Computed values

GaAlAs$_{2}$ [P3m1, #156], (0001) in-plane biaxial strain of +3.6%, no out-of-plane cell relaxation | DFT-PBE | hole effective mass (harmonic mean over directions): 0.072 mₑ | E$_{strain}$: 27.99 meV atom⁻¹ | ⟨σ$_{∥}$⟩ (tension positive): 4.925 GPa
PbZnI$_{4}$ [P3m1, #156], ε$_{biax}$ = -2.4% in the (0001) plane | CHGNet 0.3.0+D3(BJ) (machine-learned potential) | E$_{strain}$: 4.060 meV atom⁻¹ | ⟨σ$_{∥}$⟩ (tension positive): -0.768 GPa
Ga$_{2}$PSb [P-4m2, #115], in the unit cell of Ga$_{2}$AsSb | DFT (LDA) | incompressibility: 52 GPa
Sn$_{3}$Si$_{5}$ [R3m, #160] | DFT-PBE | calculated density: 3.973 g/cm^3 | average nearest-neighbor distance: 2.464 Å | cell length a: 4.186 Å | lattice constant c: 41.03 Å | Sn-site bond length averaged over the 4 nearest neighbours: 2.637 Å
Sc$_{2}$InGaO$_{6}$ [R3, #146] | DFT-PBE | cell length a: 5.333 Å | lattice constant c: 14.32 Å | calculated density: 5.232 g/cm^3 | average nearest-neighbor distance: 2.038 Å | smallest first-neighbour distance of scandium: 2.060 Å | longest center-to-vertex distance in the Sc coordination polyhedron: 2.203 Å
ReMn$_{5}$Pt$_{2}$ [P4/mmm, #123], ε$_{biax}$ = +3% in the (001) plane | DFT-PBE | electronic DOS in a window of about ±0.2 eV centered on the Fermi energy: 0.878 states/eV per atom | DOS spin polarization near E$_{F}$: -29.91 % | max. atomic spin moment m$_{s}$: 3.381 Bohr magnetons
PtAgRu$_{4}$ [P4/mmm, #123] | DFT (LDA) | electronic DOS in a window of about ±0.2 eV centered on the Fermi energy: 2.078 states/eV per atom | max. atomic spin moment m$_{s}$: 0.000 Bohr magnetons
B2 ScAl [Pm-3m], +4.5% biaxial strain in the (111) plane, other dimensions held | DFT-PBE | electronic DOS in a window of about ±0.2 eV centered on the Fermi energy: 0.518 states/eV per atom | avg. Fermi velocity v$_{F}$: 4.482 10⁵ m/s | E$_{strain}$: 45.89 meV atom⁻¹ | ⟨σ$_{∥}$⟩ (tension positive): 7.583 GPa
InGa$_{3}$NAs$_{3}$ [Pmm2, #25] | PET-OMAD-S+D3(BJ) (machine-learned potential) (remark: without LO-TO splitting) | ω$_{max}$(Γ): 545 cm-1
RuSi$_{2}$ [Fm-3m, #225] | DFT-PBE (remark: without LO-TO splitting) | ω$_{max}$(Γ): 249 cm-1
NbCrMo$_{4}$N$_{6}$ [P3m1, #156] | DFT-PBEsol | electronic DOS in a window of about ±0.4 eV centered on the Fermi energy: 0.546 states/eV per atom | max. atomic spin moment m$_{s}$: 0.000 Bohr magnetons
B2AlSb3 [C2221] | DFT-r2SCAN | calculated density: 5.298 g/cm^3 | average nearest-neighbor distance: 2.359 Å | cell length a: 5.630 Å | b lattice parameter: 16.56 Å | lattice constant c: 5.566 Å | B-site bond length averaged over the 4 nearest neighbours: 2.332 Å
3C-Ag | DFT-PBE | incompressibility: 91 GPa [observed: bulk modulus = 103.8 GPa (300 K, adiabatic)]
Ti$_{3}$Mo$_{3}$C$_{4}$Si$_{2}$ [P3m1, #156] | AM05 | mean atomic volume: 11.7 Å³ per atom
tetragonal AgInS$_{2}$, ε$_{biax}$ = +2% in the (110) plane | PET-OMat-S (machine-learned potential) | mean atomic volume: 25.7 Å³ per atom [observed: unstrained AgInS2 (I-42d): volume = 24.16 Å³/atom (diffraction)]
CoBN$_{2}$ [P-6m2, #187] | DFT (LDA) | electronic DOS in a window of about ±0.2 eV centered on the Fermi energy: 0.398 states/eV per atom | avg. Fermi velocity v$_{F}$: 5.432 10⁵ m/s
HfNbTi$_{2}$O$_{8}$ [Pmmm, #47], 4 GPa | DFT-r2SCAN | cell length a: 3.038 Å | b lattice parameter: 6.610 Å | lattice constant c: 6.639 Å | calculated density: 6.167 g/cm^3 | average nearest-neighbor distance: 1.980 Å | smallest first-neighbour distance of hafnium: 2.043 Å
ZrTaC$_{2}$ [R-3m, #166] | rev-vdW-DF2 | mean atomic volume: 11.9 Å³ per atom
TaMn$_{2}$ [P6$_{3}$/mmc, #194] | SevenNet-l3i5 (machine-learned potential) | ΔH$_{f}$: -0.27 eV/atom [observed: formation enthalpy = -43.51 kJ/mol (C14 Laves, MgZn2-type, high-temperature direct synthesis calorimetry)]
InGaSe$_{2}$ [P-6m2, #187] | PBE+D3(BJ) | ΔH$_{f}$: -0.50 eV/atom
In$_{2}$Al$_{5}$As$_{7}$ [I-4m2, #119] | RPBE | conduction-band effective mass: 0.13 mₑ
GdLaPt$_{4}$ [F-43m, #216] | DFT-PBEsol (remark: doubtful) | electronic DOS in a window of about ±0.2 eV centered on the Fermi energy: 0.390 states/eV per atom | DOS spin polarization near E$_{F}$: -13.42 %
KGdIr2Se6 [P4/mmm], -1.2% biaxial strain in the (001) plane | DFT-PBE | perpendicular strain ε$_{⊥}$ along the (001) normal: 1.181 %
Ir$_{5}$CoSi$_{2}$Ge [Pm, #6] | DFT-r2SCAN | electronic DOS in a window of about ±0.2 eV centered on the Fermi energy: 0.531 states/eV per atom | DOS spin polarization near E$_{F}$: 8.11 % | max. atomic spin moment m$_{s}$: 1.441 Bohr magnetons